{"compound": "BaMgS2O8", "space_group": "R-3", "method": "GW (G0W0 from r²SCAN)", "calculated max. energy gap near EF [eV]": 9.240, "calculated occupied-unoccupied gap [eV]": 9.240}
{"compound": "Cs3RbCu2As2", "space_group": "Pm", "system": "Ba on the Rb site (BaRb), 1 in 4", "method": "r2SCAN", "remark": "doubtful: the cells may be in different spin or electronic states, so their differences needn't come from the stated change", "calculated max. energy gap near EF [eV]": 0.823}
{"compound": "Al2O3", "space_group": "Pbcn", "system": "Sn substituting for Al, 1 in 16", "method": "HSE06", "calculated max. energy gap near EF [eV]": 4.179, "calculated occupied-unoccupied gap [eV]": 1.083, "net magnetic moment of the simulation cell (spin only) [μ_B]": 1, "largest single-site spin moment (m_max) [μ_B]": 0.227, "observed": "undoped Al2O3 (phase not stated): band gap 8.8 eV (approximate)"}
{"compound": "InGaAs2", "space_group": "P-4m2", "system": "neutral antisite In on the Ga sublattice (InGa), 32-atom cell", "method": "evGW@r²SCAN", "calculated max. energy gap near EF [eV]": 0.692, "calculated occupied-unoccupied gap [eV]": 0.692, "observed": "undoped Ga0.5In0.5As (alloy, F-43m): band gap 0.75 eV"}
{"compound": "Ag2ZnSnS2Te2", "space_group": "Fmm2", "method": "CAM-B3LYP", "remark": "doubtful", "calculated max. energy gap near EF [eV]": 2.731, "calculated occupied-unoccupied gap [eV]": 2.731}
{"compound": "KBaSb", "space_group": "P31m", "system": "neutral K vacancy defect (VK), 27-atom cell", "method": "DD-r²SCANH", "calculated max. energy gap near EF [eV]": 1.114, "largest single-site spin moment (m_max) [μ_B]": 0.169}
{"compound": "Hg2Zn2OF6", "space_group": "Fd-3m", "method": "DD-RSH-CAM", "calculated max. energy gap near EF [eV]": 4.495, "calculated occupied-unoccupied gap [eV]": 4.495}
{"compound": "hexagonal YGaO3", "space_group": "P63cm", "system": "Ba substituting for Y (site 1 of 2), 1 in 6", "method": "HSE12", "calculated max. energy gap near EF [eV]": 3.272, "net magnetic moment of the simulation cell (spin only) [μ_B]": 1, "largest single-site spin moment (m_max) [μ_B]": 0.316}
{"compound": "K2Ag2ZrS4", "space_group": "C2", "system": "neutral antisite Zr on the Ag sublattice (ZrAg) (site 1 of 2), 36-atom cell", "method": "HSE06", "calculated max. energy gap near EF [eV]": 1.436, "calculated occupied-unoccupied gap [eV]": 0.949, "net magnetic moment of the simulation cell (spin only) [μ_B]": 1, "largest single-site spin moment (m_max) [μ_B]": 0.170}
{"compound": "orthorhombic SrSnO3", "space_group": "Pnma", "system": "Lu on the Sr site (LuSr), 1 in 8", "method": "HSE06", "calculated max. energy gap near EF [eV]": 3.284, "calculated occupied-unoccupied gap [eV]": 0.000, "observed": "undoped SrSnO3 (perovskite, Pnma): optical gap 4.06 eV"}
{"compound": "KCrS2", "space_group": "R3m", "system": "Sn on the Cr site (SnCr), 1 in 7", "method": "DD-RSH-CAM", "calculated max. energy gap near EF [eV]": 1.393, "calculated occupied-unoccupied gap [eV]": 1.095, "net magnetic moment of the simulation cell (spin only) [μ_B]": 17, "largest single-site spin moment (m_max) [μ_B]": 3.197}
{"compound": "melilite-type Sr2ZnGe2OS6", "method": "HSE06", "calculated max. energy gap near EF [eV]": 3.619, "calculated occupied-unoccupied gap [eV]": 3.619, "observed": "band gap 3.73 eV (optical)"}
{"compound": "BaSr2Mn2Si4O14", "space_group": "C2", "system": "neutral Mn vacancy defect (VMn) (4-fold site), 46-atom cell", "method": "DSH", "calculated max. energy gap near EF [eV]": 3.302, "calculated occupied-unoccupied gap [eV]": 3.302, "net magnetic moment of the simulation cell (spin only) [μ_B]": 9, "largest single-site spin moment (m_max) [μ_B]": 3.579}
{"compound": "Cd4SSe2Te", "space_group": "Amm2", "method": "r²SCAN+D4+SOC", "calculated max. energy gap near EF [eV]": 0.497, "calculated occupied-unoccupied gap [eV]": 0.497}
{"compound": "AlN", "space_group": "P42/mnm", "method": "evGW@r²SCAN", "calculated max. energy gap near EF [eV]": 6.089, "calculated occupied-unoccupied gap [eV]": 6.089, "observed": "AlN (hexagonal): band gap 6.2 eV (300 K, direct)"}
{"compound": "Al3NP2", "space_group": "P3m1", "system": "neutral Al vacancy defect (VAl) (site 6 of 6), 48-atom cell", "method": "r2SCAN", "remark": "doubtful: the moment doesn't fit the electron count, so bands are partly filled on this k-mesh", "calculated max. energy gap near EF [eV]": 0.646, "calculated occupied-unoccupied gap [eV]": 0.000}